Simulation summary

Task: estimate the GGA-PBEsol result for Au2GeHgS2Te2 (C2, no. 5).
Answer: Debye characteristic temperature from elastic data 100.6 K

Q: What does GFN1-xTB (tight binding) give for InGa3N3As (Cm) (+2% biaxial strain in the (010) plane)?
A: The volume per atom is 16.3 A^3/atom.

Task: estimate the HISS result for CaPdAl6 (P4/mmm) (-1.6% biaxial strain in the (001) plane).
Answer: electronic density of states near the Fermi level (within about 0.2 eV) 0.246 states/eV per atom and average in-plane normal stress (+ tensile, − compressive) -1.580 GPa

Task: estimate the vdW-DF-C09 result for chalcopyrite As2SnZn.
Answer: volume per atom 25.5 A^3/atom
As measured, it has a volume of 25.04 Å³/atom (diffraction).

Q: What does GGA-PBEsol give for Ag3Sc2Zr (P4/mmm, no. 123) (lattice parameters set to Sc2ZrPd3 values)?
A: The electronic density of states near the Fermi level (within about 0.2 eV) is 0.928 states/eV per atom, the orientationally averaged unscreened plasma frequency is 4.847 eV, the ωp (basal plane) is 5.139 eV, the free-carrier plasma energy in the c direction is 4.201 eV, the orientation-averaged ρλ product is 8.941 10⁻¹⁶ Ω m² and the basal-plane resistivity scaling figure of merit (ρ0λ) is 7.925 10⁻¹⁶ Ω m².

Task: estimate the DFT-LDA result for BiBrSe (P21/m, no. 11).
Answer: lowest q = 0 optical phonon frequency ν_opt (minus sign if imaginary) 29.06 cm^-1

Q: What does r²SCAN give for BaCaCu4Si4 (Cmmm, no. 65)?
A: The calculated density is 5.163 g/cm^3, the mean nearest-neighbour distance is 2.578 Å, the a-axis length is 5.909 Å, the unit cell dimension b is 9.911 Å, the lattice constant c is 5.974 Å and the mean distance d_avg of the 4 nearest atoms from the Cu site is 2.438 Å.

Task: estimate the r2SCAN+rVV10 result for CN3Nb2Zr2 (P4mm, no. 99).
Answer: formation energy from the elements -1.48 eV atom⁻¹